Q: What does GGA-PBE give for Vac_V^{0} in VCa3CAs2 [P-6m2] (calculated in a cell of 28 atoms)?
A: The density of states within about 0.4 eV of the Fermi level is 0.600 states/eV per atom, the spin polarisation near the Fermi level is 10.84 %, the net spin moment of the cell is 4.511 μB and the largest spin moment on one atom is 0.941 μB.

Task: estimate the PBE+D3(BJ) result for GaSe [P-6m2].
Answer: energy of formation -0.57 eV per atom
Experiment gives GaSe (P-6m2) a formation enthalpy of -159 kJ/mol (298 K).

Task: estimate the GGA-PBE result for L10 CuAu (110) (film 10.1 angstroms in thickness).
Answer: surface energy 1.09 J/m²

Task: estimate the PBEsol+D3(BJ) result for Cu (110) [Fm-3m] (film 7.6 angstroms in thickness).
Answer: density of states within about 0.2 eV of the Fermi level 0.343 states/eV per atom

Task: estimate the GGA-PBEsol result for C_N in GaN [Cmc2_1] (+1.5% biaxial strain in the (11-20) plane, 1/16 doping) (remark: doubtful: it includes the strain energy of another functional's geometry).
Answer: substitution energy 3.70 eV

Task: estimate the LDA+SOC result for a nanosheet of HfSeTe [P3m1] (N = 3 layers).
Answer: computed band gap 0.00 eV

Task: estimate the GGA-PBE result for fluorite-type CoSi2 (111) [Fm-3m] (film 15.4 angstroms in thickness) (remark: doubtful: it includes the strain energy of another functional's geometry).
Answer: surface energy 1.47 J/m²

Task: estimate the GGA-PBEsol result for SnTiSr2O6 [I4/m].
Answer: volume 12.6 Å³ per atom

Task: estimate the PET-OMat-S (machine-learned potential) result for marcasite-type RuAs2.
Answer: energy of formation -0.36 eV per atom

Task: estimate the TPSS result for InAl5N2P4 [Pm].
Answer: mean electron mass 0.22 electron masses

Q: What does GGA-PBEsol give for Ga2AlPAs2 [I-4m2]?
A: The lattice constant a is 3.952 Å and the lattice constant c is 16.80 Å.

Task: estimate the GGA-PBEsol result for a (110)-oriented slab of MnTe (approximately 10 Å thick, with Zn on the outermost Mn sites).
Answer: density of states within about 0.2 eV of the Fermi level 0.489 states/eV per atom, spin polarisation near the Fermi level -3.37 % and largest spin moment on one atom 3.754 μB

Task: estimate the HSE06@PBE result for a nanosheet of ordered W0.5Mo0.5S2 [Pm] (N = 2 layers).
Answer: computed smallest direct gap 2.193 eV
Experimentally, bulk W0.5Mo0.5S2 (alloy, P63/mmc) has a smallest direct gap of 1.85 eV (photoluminescence).

Q: What does GGA-PBE give for InSi19C20 [R3m] (remark: doubtful: the moment doesn't fit the electron count, so bands are partly filled on this k-mesh)?
A: The largest spin moment on one atom is 0.129 μB.

Task: estimate the LDA result for the (10-11) surface of PdCo2Si6 [P-3m1] (12.4 Å film).
Answer: mean distance to the nearest neighbour 2.279 Å, distance between the film's outermost nuclei 10.84 Å and shortest distance between two atoms 2.211 Å

Q: What does r²SCAN give for a nanosheet of ZrHf3S2Se4Te2?
A: The energy of formation is -1.47 eV per atom.

Task: estimate the GGA-PBEsol result for NiCoFe [P3m1] (remark: without LO-TO splitting).
Answer: top optical phonon 285 cm⁻¹

Task: estimate the GGA-PBEsol result for brannerite-type CdV2O6 [C2/m].
Answer: lattice constant a 9.376 Å, lattice constant b 3.540 Å, lattice constant c 6.951 Å, density 4.861 g/cm³, mean distance to the nearest neighbour 1.781 Å and β of the conventional cell 113.2 °
As measured, it has a = 9.359, b = 3.568, c = 6.98 Å (crystal structure determination, on the paper's own axes) and a density of 4280 kg/m³.

Q: What does GGA-PBEsol give for VW2Ta3C6 [P-6]?
A: The volume is 11.1 Å³ per atom.

Task: estimate the GGA-PBE result for zinc-blende BeS [F-43m].
Answer: energy of formation -1.07 eV per atom
As measured, BeS (F-43m) has a formation enthalpy of -233 kJ/mol (298 K, thermochemical tables).

Q: What does MS2 give for FeB-type TiSi [Pnma]?
A: The density of states within about 0.2 eV of the Fermi level is 0.253 states/eV per atom.

Q: What does GGA-PBEsol give for ordered PdGe0.5Si0.5 (100) [Pmn2_1] (film 6.9 angstroms in thickness) (remark: doubtful: it includes the strain energy of another functional's geometry)?
A: The surface energy is 1.45 J/m².

Task: estimate the optB86b-vdW result for Sr4Sc2TaNbO12 [I4/mmm] (remark: doubtful: it includes the strain energy of another functional's geometry).
Answer: energy of formation -3.34 eV per atom

Q: What does GGA-PBE give for PtNiGeSi [P21/m]?
A: The energy of formation is -0.50 eV per atom.